DFT results

CuAs2O4 in P42/mbc; r2SCAN; average volume per atom: 14.9 Å³ per atom; vs expt.: volume 14.65 Å³/atom (diffraction)